Simulation summary

V6Mo3MnCr2 in Cmmm | DFT (PBEsol) | cell volume per atom: 12.9 Å³ per atom
intermetallic RhCu2In in P4/mmm, no. 123, -1.2% [001] uniaxial strain | DFT (PBEsol) | cell volume per atom: 13.9 Å³ per atom
zirconium germanide ZrGe2 in Fddd, no. 70 | r2SCAN meta-GGA | cell volume per atom: 18.1 Å³ per atom [experimental value: ZrGe2 (Cmcm): volume = 17.78 Å³/atom (diffraction)]
intermetallic RbCs2Bi in Fm-3m, no. 225 | HSE06 hybrid DFT | cell volume per atom: 50.9 Å³ per atom
Ti4ZnC2S in P-6m2, no. 187 | SevenNet-0 (machine-learned potential) | cell volume per atom: 13.3 Å³ per atom
Ge2Si3 in Imm2, no. 44 | DFT (PBEsol) | cell volume per atom: 21.0 Å³ per atom
chromium boride CrB4 in Immm, no. 71 | AM05 | cell volume per atom: 7.3 Å³ per atom [experimental value: volume = 7.45 Å³/atom (diffraction)]
CoP2O6 in P-31m, no. 162 | HSE06 hybrid DFT (remark: not the ground state) | cell volume per atom: 8.6 Å³ per atom [experimental value: CoP2O6 (C2/c): volume = 11.84 Å³/atom (diffraction)]
intermetallic Pd3In2 in I4/mmm, no. 139 | r2SCAN meta-GGA | cell volume per atom: 16.9 Å³ per atom
intermetallic Y5Mg in P-6m2, no. 187 | r2SCAN meta-GGA | cell volume per atom: 32.2 Å³ per atom
Ga2SSe2 in Cm | SevenNet-0 (machine-learned potential) | cell volume per atom: 24.9 Å³ per atom
magnesium indium selenide MgIn2Se4 in Fd-3m, no. 227 | PET-OMAD-S (machine-learned potential) | cell volume per atom: 25.7 Å³ per atom